cubic CsPbF3 [Pm-3m]; GGA-PBE; lattice constant a: 4.900 Å; density: 5.604 g/cm³; mean distance to the nearest neighbour: 2.653 Å; shortest distance from Cs to its first shell of neighbours: 3.465 Å; longest distance from Cs to its first shell of neighbours: 3.465 Å [experimental value: a = 4.8 Å, density 6 g/cm³]
NbWS4, 2D form; GGA-PBE; lattice constant a: 3.276 Å; lattice constant b: 5.690 Å; mean distance to the nearest neighbour: 2.432 Å; height between the outermost atoms: 3.140 Å; shortest distance from Nb to its first shell of neighbours: 2.460 Å; longest distance from Nb to its first shell of neighbours: 2.488 Å
α-quartz silica, biaxially strained by +1% in the (0001) plane; GGA-PBEsol; lattice constant a: 4.997 Å; lattice constant c: 5.434 Å; density: 2.547 g/cm³; mean distance to the nearest neighbour: 1.621 Å; shortest distance from Si to its first shell of neighbours: 1.621 Å; longest distance from Si to its first shell of neighbours: 1.624 Å [experimental value: unstrained SiO2 (low quartz (trigonal), P3121): a = 4.91, c = 5.4 Å (low-temperature form, called beta in source); unstrained SiO2 (α-quartz (low quartz), P3121): density 2.65 g/cm³]
ordered Cs0.5Rb0.5Ag2I3 [#38], [010] axis strained uniaxially by +2.4%; GGA-PBEsol; lattice constant a: 5.766 Å; lattice constant b: 11.47 Å; lattice constant c: 13.84 Å; density: 5.120 g/cm³; mean distance to the nearest neighbour: 2.973 Å; shortest distance from I to its first shell of neighbours: 2.774 Å